Simulation summary

DFT (r2SCAN) gives a Ga atom (bonded to 4 O; 2.75 Å from the defect) at interstitial H (charge -1; as H on metal; nearest metals Zn at 1.8 Å, In at 1.9 Å, Zn at 2.7 Å, Ga at 2.7 Å and In at 2.8 Å) in InGaZnO₄ in a low-density amorphous state at 5.24 g/cm³ (remark: not checked against measurements; a learned potential made the glass; usually not the lowest form at this charge; includes a lasting rearrangement of the glass; without the cell's charged background, about 0.2 eV higher per unit of positive charge; with the core hole its sign may differ) an initial-state ΔBE(Ga 1s) vs. the Ga mean in the defect-free film of 0.23 eV and an initial-state Ga 1s core-level binding energy shift relative to the same atom in the defect-free structure of -0.04 eV.

RPBE//rev-vdW-DF2 predicts that the reaction N2* → 2 N* on Al-terminated θ-CuAl2(001) (remark: not checked against measurements; the surface itself rearranges) has an energy change of the surface reaction, each species adsorbed on its own of -2.57 eV.

hybrid DFT (HSE06) gives La on Ti's site in a stack of monoclinic HfO2(001) between Ti3AlC(001) electrodes (in the electrode's outer plane at interface 1, at a site bonded to 4 Al + 1 C + 1 O, 7.5×10¹³ per cm²) (remark: one site in one model; run without spin) a lanthanum Bader charge of 1.22 e.

r²SCAN-D4//ωB97X-D3(BJ) gives the gas-phase dissociation Ge(hmds) → Ge + hmds (hmds: bis(trimethylsilyl)amido) (remark: not checked against measurements; an atom's spin-orbit lowering may be too small) a bond dissociation energy D_0 of 3.67 eV.

hybrid DFT (HSE06) gives orthorhombic Pca2_1 ZrO₂ with Al and Ga on 6.25% and 6.25% of the cation sites and compensating V_O on 3.12% of the O sites (fully relaxed (zero stress), one Zr₂₈Al₂Ga₂O₆₂ SQS realization, single ferroelectric domain, Voigt axes 1 ∥ long lattice vector and 3 ∥ P counted from fluorite) (remark: not checked against measurements; the polar phase is strongly distorted) an e33 piezoelectric coefficient of -1.15 C/m2, an e31 piezoelectric coefficient of -1.19 C/m2, an e32 piezoelectric coefficient of -1.40 C/m2, an e15 piezoelectric coefficient of -0.18 C/m2 and an e24 piezoelectric coefficient of 0.67 C/m2.

detailed balance with unit sticking on r²SCAN+rVV10//rev-vdW-DF2 gives Al-terminated RuAl(100) with an adsorbed Cl atom (remark: the same calculation in rev-vdW-DF2 missed its lab check on binding energies) a lg(k_des/s⁻¹) at T = 200 °C of -30.5, a lg(k_des/s⁻¹) at T = 300 °C of -22.7 and a lg(k_des/s⁻¹) at T = 400 °C of -17.3.

transition-state theory on ωB97M-V//r²SCAN+rVV10 gives the reaction N-H* + Ru(EtCp)2 → N-Ru(EtCp)* + EtCpH (Ru(EtCp)2 = bis(ethylcyclopentadienyl)ruthenium) at a full inhibitor layer of dichlorodimethylsilane (bound by SiMe2Cl2 + H* → SiC2H6Cl* + HCl; 2.6 per nm²), less one molecule per cell, on amorphous Si₃N₄, surface groups: 4.3 NH₂/nm² + 4.3 NH/nm² (surface cell area 1.16 nm², p = 10 Pa) (remark: not checked against measurements; its edge-sharing tetrahedra may be unusually reactive; one patch of a glass that a learned potential made; the slab has a lower form; with estimated vibrations) a log10 of the net turnover frequency in s⁻¹ at 150 °C, neglecting competing reactions of -27.0, a log10 of the net turnover frequency in s⁻¹ at 250 °C, neglecting competing reactions of -22.1 and a log10 of the net turnover frequency in s⁻¹ at 350 °C, neglecting competing reactions of -18.8.

CCSD(T)//ωB97X-D3(BJ) predicts that formation of the NH₂⁺ fragment ion via e⁻ + Si(NH₂) → Si + NH₂⁺ + 2e⁻ in the gas phase (remark: not checked against measurements) has a 0 K thermochemical threshold energy of 15.47 eV.

HISS gives N on O's site in amorphous In-Ga-Zn oxide (In:Ga:Zn = 1:3:2) (mean over sites) (remark: a learned potential made the glass; not checked against measurements, and a related check on crystals missed; a single hole may be bound too weakly) a (1+/0) charge transition level below the CBM of 1.74 eV, a (0/1−) charge transition level below the CBM of 1.44 eV, a (1+/0) charge transition level above the VBM of 2.02 eV and a (0/1−) charge transition level above the VBM of 2.31 eV.

rev-vdW-DF2//r²SCAN+rVV10 gives H2O adsorbed on a full inhibitor layer of bis(dimethylamino)dimethylsilane (bound by SiMe2(NMe2)2 + H* → SiC4H12N* + C2H7N; 0.7 per nm²) on SiOCH model surface of methylated a-SiO₂ (2.8 Si-CH₃/nm², 1.4 OH/nm²) (lateral cell area: 1.45 nm²) (remark: r2SCAN+rVV10 missed its lab check on layers' densities and losses; one patch of a glass that a learned potential made; the slab may have a lower form) an adsorption energy of the intact molecule, negative when bound of -0.28 eV.

DFT (r2SCAN) predicts that an O atom (bonded to 2 In and 1 Zn; 3.73 Å from the defect) at an O vacancy holding one H (charge +1; as H on metal; the missing O was bonded to 4 In; nearest metals In at 2.1 Å, In at 2.2 Å, In at 2.2 Å, In at 2.4 Å and Zn at 3.5 Å) in amorphous In-Zn oxide (In:Zn = 1:1) (remark: not checked against measurements; a learned potential made the glass; without the cell's charged background, about 0.2 eV higher per unit of positive charge; with the core hole its sign may differ) has an initial-state ΔBE(O 1s) vs. the O mean in the defect-free film of 0.02 eV and an initial-state O 1s core-level binding energy shift relative to the same atom in the defect-free structure of -0.03 eV.

HSE06 on r²SCAN geometries gives an O atom (bonded to 1 In, 2 Ga and 1 Zn at 2.00 to 2.25 Å) in a-In–Ga–Zn–O with cation ratio In:Ga:Zn = 1:4:1 (pristine, quenched model 2) (remark: such values missed their lab check; a learned potential made the glass) a C_Q(¹⁷O) of -4.38 MHz.

DFT-PBEsol gives beta-molybdenum monoboride an a of 3.1323 Å, a cell length b of 8.4578 Å and a c of 3.0695 Å. Experiment gives it a = 3.142, b = 8.496, c = 3.072 Å (on the paper's own axes).

HSE06 on r²SCAN+rVV10 geometries predicts that polar o-Hf₀.₅Zr₀.₅O₂ with 6.25% of the cations replaced by Gd and 1.56% of the O sites left vacant as compensation (Hf₁₅Zr₁₅Gd₂O₆₃ SQS (one configuration), (111) film strained biaxially by +1%, collective polarization reversal with role reversal of polar and spacer layers) (remark: not checked against measurements) has a polarization switching barrier of 39.3 meV per formula unit.

DFT (r2SCAN) predicts that an O atom (bonded to 1 In and 3 Zn; 2.69 Å from the defect) at an O vacancy holding one H (charge -1; as H on metal; the missing O was bonded to 2 In and 2 Zn; nearest metals Zn at 1.9 Å, In at 1.9 Å, Zn at 2.3 Å, In at 2.6 Å and Zn at 3.7 Å) in a-In–Ga–Zn–O with cation ratio In:Ga:Zn = 2:1:3 (remark: not checked against measurements; a learned potential made the glass; it may ionize in a larger cell; metals trap two of the electrons, and in HSE06 such forms are almost never as stable as charge +1; without the cell's charged background, about 0.2 eV higher per unit of positive charge; with the core hole its sign may differ) has an initial-state ΔBE(O 1s) vs. the O mean in the defect-free film of 0.53 eV and an initial-state O 1s core-level binding energy shift relative to the same atom in the defect-free structure of 0.39 eV.

ωB97M-V/C-PCM//B3LYP-D4 with no outer waters predicts that the aqueous half-reaction [MoO2Cl(OH)2]²⁻ + H2O + H⁺ + e⁻ ⇌ [MoCl(OH)5]²⁻ (remark: the same calculation in ωB97M-V/SMD missed its lab check) has a standard reduction potential vs. SHE of -0.26 V.

hybrid DFT (HSE06) gives Sc on Al's site in alpha-Al2O3 (space group R-3c) (neutral) a Sc–O distance to the 3 nearest O neighbors of 1.97 Å, a k_stretch(Sc–O) for the 3 nearest O atoms of 11.2 eV/Å², a Sc–O distance (4th to 6th nearest O atoms) of 2.12 Å and a bond-stretching force constant k between Sc and its 4th through 6th closest O atoms of 3.9 eV/Å².

DFT (r2SCAN) predicts that scandium-doped wurtzite AlN (50% of cation sites) ((0001) growth plane, +2% biaxial strain, disorder represented by a single quasi-random Al₂₄Sc₂₄N₄₈ supercell) (remark: not checked against measurements) has a static dielectric constant perpendicular to c at fixed strain of 10.66 and a static dielectric tensor component ε33 at fixed strain of 23.27.

ωB97M-V//ωB97X-D3(BJ) predicts that the oxidative addition reaction [Ir(cod)(acac)] + Si₂H₆ → [Ir(SiH₃)₂(cod)(acac)] in the gas phase (acac: acetylacetonate, cod: 1,5-cyclooctadiene) has an Eckart tunneling correction factor for the highest transition state at 100 °C of 1, an Eckart tunneling correction factor for the highest transition state at 200 °C of 1, an Eckart tunneling correction factor for the highest transition state at 300 °C of 1 and an Eckart tunneling correction factor for the highest transition state at 400 °C of 1.

optB88-vdW//rev-vdW-DF2 predicts that the reaction SiH3Br* → SiH2Br* + H* on Si-terminated Mo3Si(110) (remark: the same calculation in rev-vdW-DF2 missed its lab check; it probably has a faster way to split; the top lies below the separated reactants or products) has a barrier height from the adsorbed reactant to the transition state of 0.16 eV and a transition-state energy relative to the gas-phase reactant of -1.34 eV.

ωB97M-V//r²SCAN+rVV10 predicts that the reaction Y(hfac)* + 2 F* → Y vacancy + YF2(hfac)(g) at a top Y atom (originally bonded to 8 F) on (010) YF₃ surface (lateral cell area of 1.66 nm²) (remark: not checked against measurements) has a desorption energy of the etching product of 6.17 eV.

harmonic transition-state theory on r²SCAN+rVV10//rev-vdW-DF2 gives the reaction C2H6* → 2 CH3* on Si-terminated IrSi(011) (axes b < a < c) (remark: the same calculation in rev-vdW-DF2 missed its lab check on barriers) a log10 kf(200 °C) in s⁻¹ of -8.6, a log10 kf(300 °C) in s⁻¹ of -4.8, a log10 kf(400 °C) in s⁻¹ of -2.2, a lg(k_rev/s⁻¹) at 300 °C, site-normalised, unit coverages of -15.0 and a log₁₀ of the surface reaction probability per collision from the gas phase at 300 °C of -16.3.

RPBE//r²SCAN+rVV10 predicts that the reaction Zr* + 4 F* + 4 CH3OH(g) → Zr vacancy + Zr(OCH3)4(g) + 4 HF(g) at a top Zr atom (originally bonded to already come out onto the surface, 6.4 Å from its site, and has 6 F) on fluorinated m-ZrO₂(1̄11) with 18.0 F/nm² (reconstructed surface, 1.33 nm² cell) (remark: r2SCAN+rVV10 missed its lab check on which materials etch; the surface has many rebuilt forms, and lower ones may exist; the surface is metastable, as it has a lower form) has a total reaction energy per atom removed of 3.03 eV.

r²SCAN on HSE06 geometries predicts that O on N's site next to a vacancy of Ga in wurtzite GaN (space group P63mc) (charge 0, spin 1, about Cs symmetry, nucleus: N with 3 Ga at 1.87 to 1.88 Å, 3.44 Å from the atom with the most spin) (remark: the ground state is unsure; in a test radical the isotropic part was over 25% off the all-electron value) has an a_iso(¹⁴N) of 13.1 MHz and a ¹⁴N anisotropic hyperfine constant b (A∥ = a + 2b) of 4.69 MHz.